Simulation summary

formula & symmetry & case & method & remark & result & experimental value \\
\hline
alpha-GaO(OH) & - & - & DD-r2SCANH with spin-orbit coupling & - & computed VBM–CBM gap 6.95 eV & GaO(OH) (α, orthorhombic, Pnma): optical gap 5.27 eV (direct allowed, sol-gel film on quartz annealed at 300 C, UV-VIS absorption) \\
(SF3)(BF4) & R3m & - & r2SCAN+rVV10 & - & computed VBM–CBM gap 6.26 eV & - \\
TiNbMoSb2Te5 & Cm & - & HSE06 hybrid DFT & - & computed VBM–CBM gap 0.99 eV & - \\
MgZnSe$_2$ & P$\bar{4}$m2, No. 115 & temperature: 300 & Boltzmann equation in PET-MAD, on a structure that the potential relaxed and DFT didn't & - & mean phonon thermal conductivity κ$_{ph}$ at 300 K from the Peierls-Boltzmann equation with a learned interatomic potential 17.23 W/mK; κ$_L$ along the highest-κ$_L$ direction (BTE, MLIP, 300 K) 17.95 W/mK; LTC in the most thermally resistive direction at 300 K from the phonon Boltzmann equation with MLIP force constants 15.79 W/mK; lattice thermal conductivity anisotropy ratio κ$_{max}$/κ$_{min}$ at 300 K (BTE, machine-learned potential) 1.14; mean phonon thermal conductivity κ$_{ph}$ at 300 K for isotopically pure material (Boltzmann transport, machine-learned force field) 18.51 W/mK; MLIP-predicted mean relative line width of the phonon modes at 300 K from the Peierls-Boltzmann equation 0.66 % & - \\
ZnNiO$_3$ & R$\bar{3}$, No. 148 & temperature: 600, bands: hse06, carriers: electrons, doping: 21 & strained cells' levels (r2SCAN, without spin-orbit coupling) & - & CBM deformation potential E$_{def}$ 3.1 eV & - \\
ZnBe4(CN2)5 & C2 & - & r2SCANh & - & high-frequency dielectric constant 3.46; lowest zone-center optical phonon frequency 155 cm^-1; maximum zone-center phonon frequency with LO-TO splitting 2327 cm^-1 & - \\
1T-MoS$_2$ & P$\bar{3}$m1, No. 164 & - & r2SCAN+rVV10 & - & bulk elastic modulus 52 GPa & MoS2 (P63/mmc): bulk modulus 53.4 GPa \\
Li$_4$CoGa$_2$ (0001) & R$\bar{3}$m, No. 166 & - & r2SCAN meta-GGA & - & workfunction 3.04 eV & - \\
Li$_3$Pb$_2$Lu$_3$Te$_8$ & R$\bar{3}$m, No. 166 & - & r2SCAN+rVV10 & - & computed min. direct gap 1.65 eV & - \\
Cu2ZnTi2Ta2O12 & Pnn2 & - & r2SCAN+U & - & elastic shear modulus 108 GPa; Young's modulus 280 GPa & - \\
Cs$_2$CdSnTe$_4$ (0 2 1) & C2/c, No. 15 & - & r2SCAN+rVV10 & perhaps lowered by a distortion & surface energy per unit area 0.30 J m⁻² & - \\
Ag$_2$MgGeTe$_4$ & I$\bar{4}$, No. 82 & - & r2SCAN meta-GGA & - & phonon thermal conductivity κ$_{ph}$ in the direction where it is highest, from the Boltzmann equation with r2SCAN at 300 K 1.04 W/mK & - \\
CsAuHfS$_3$ & Cmcm, No. 63 & - & HSEsol & - & formation energy per atom -1.26 eV/atom & - \\
ZnInGaSnP$_4$ & I$\bar{4}$, No. 82 & - & HSE06+D3 & - & computed min. direct gap 1.68 eV & - \\
TlTaW$_2$Te$_6$ & P$\bar{6}$2m, No. 189 & - & r2SCAN+rVV10 & - & volume per atom 29.9 Å³ per atom & - \\
Al$_2$H$_3$F$_3$ (10$\bar{1}$1) & R32, No. 155 & - & r2SCAN meta-GGA & may be polar & surface energy per unit area 1.50 J m⁻² & - \\
hexagonal Y$_2$O$_2$S & - & temperature: 300 & Boltzmann equation in PET-MAD, on a structure that the potential relaxed and DFT didn't & - & mean phonon thermal conductivity κ$_{ph}$ at 300 K from the Peierls-Boltzmann equation with a learned interatomic potential 13.92 W/mK; κ$_L$ along the highest-κ$_L$ direction (BTE, MLIP, 300 K) 15.44 W/mK; LTC in the most thermally resistive direction at 300 K from the phonon Boltzmann equation with MLIP force constants 10.89 W/mK; lattice thermal conductivity anisotropy ratio κ$_{max}$/κ$_{min}$ at 300 K (BTE, machine-learned potential) 1.42; mean phonon thermal conductivity κ$_{ph}$ at 300 K for isotopically pure material (Boltzmann transport, machine-learned force field) 13.99 W/mK; MLIP-predicted mean relative line width of the phonon modes at 300 K from the Peierls-Boltzmann equation 1.16 % & - \\
GeBr$_2$Cl$_2$ & F$\bar{4}$3m, No. 216 & gap: HSE06 & the Bethe-Salpeter equation (on r2SCAN's bands) & - & E$_b$^BSE (lowest singlet exciton) 1.358 eV; E(first bright exciton) − E(S$_1$) 488 meV; total oscillator strength f$_{tot}$ of the first bright exciton 0.75 per nm³; f$_{osc}$ (first bright exciton, optimal polarization) 0.8 per nm³; ΔE$_{ST}$ 346.5 meV & - \\
NiO$_2$ & Fd$\bar{3}$m, No. 227 & - & Slack's formula on r2SCAN+U's elastic constants & - & lattice thermal conductivity at 300 K from the Slack model 11.4 W/mK & - \\
CaNb$_2$O$_6$ & P$\bar{3}$, No. 147 & - & PBE0 & - & formation energy per atom -2.96 eV/atom & CaNb2O6 (Pbcn): formation enthalpy -2664 kJ/mol (powder, 298.15 K) \\
CaScAsF2 & P63mc & - & HSE06 hybrid DFT & - & computed min. direct gap 2.04 eV; computed SOC-corrected band gap 1.96 eV & - \\
CuTeCl5 & P4/n & - & r2SCAN+U+rVV10 & - & elastic shear modulus 10 GPa; Young's modulus 25 GPa & - \\
NiPt$_3$O$_6$ & Cmmm, No. 65 & - & r2SCAN+U & - & volume per atom 11.2 Å³ per atom & - \\
Li$_2$NbMoO$_6$ & R3, No. 146 & - & r2SCAN meta-GGA & - & density ρ 4.78 g cm⁻³; E$_{compound}$ − E$_{competing}$ phases 66 meV/atom; cohesive energy of the solid 5.69 eV/atom; D(E$_F$) 0.23 per eV per atom & - \\
ScTi$_4$N$_5$ & I4/mmm, No. 139 & - & PBEsol with the coupling to phonons & - & Sommerfeld constant γ 14.81 mJ/(mol K²) & - \\
Ca3N2 & Pbca & (111) surface & r2SCAN meta-GGA & - & surface energy per unit area 1.01 J m⁻² & - \\
AlRhO$_3$ & R3c, No. 161 & temperature: 300 & r2SCAN meta-GGA & - & phonon thermal conductivity κ$_{ph}$ in the direction where it is highest, from the Boltzmann equation with r2SCAN at 300 K 38.50 W/mK; r2SCAN-BTE orientationally averaged lattice thermal conductivity at 300 K in the isotopically pure limit 36.49 W/mK; 4-phonon to total scattering rate ratio for heat-carrying modes (phonon BTE, r2SCAN, 300 K) 2.4 %; thermal-conductivity-weighted median phonon mean free path at 300 K from r2SCAN BTE calculations 111.3 nm; lattice contribution to the thermal conductivity along a at 300 K (Boltzmann transport, r2SCAN functional) 35.46 W/mK; b-axis κ$_l$ at T = 300 K obtained by solving the BTE with the r²SCAN functional 35.46 W/mK & - \\
BeAlAsTe & P63mc & - & r2SCAN meta-GGA & - & magnetic moment per atom 0.00 μ_B/atom & - \\
MnFeAl$_4$N$_6$ & R3m, No. 160 & wavelength: 555, thickness: 200 & PBEsol, for the best-conducting or the mean polarisation & above a zero of ε1 at 0.88 eV that is too damped to count & lowest plasmon energy (best-conducting or mean polarization) 21.29 eV & - \\
Mg(OH)Br & P$\bar{3}$m1, No. 164 & - & r2SCAN+rVV10 & - & bulk elastic modulus 34 GPa & - \\
BaSrAuSb & P4/nmm & carriers: holes & a thermal average over PBEsol's bands (fitted to HSE06's, with spin-orbit coupling) & - & HSE06 hole conductivity mass m*$_{cond}$ 0.367 m_0 & - \\
Cs2Al2OSe3 & P-1 & - & r2SCAN meta-GGA & - & computed VBM–CBM gap 3.45 eV & - \\